Simulation summary

Y2Ge2O7 (P21/m) was studied in r2SCAN+rVV10, where its D_calc equals 4.85 g cm⁻³, its E_hull (compound itself excluded from the hull) equals 70 meV/atom and its E_coh equals 6.20 eV/atom.
Within r2SCAN, In₂S₃ (No. 167) is found to have a bulk modulus K of 83 GPa. Experiment gives In2S3 (I41/amd) a bulk modulus of 63 GPa (powder, high-pressure X-ray diffraction).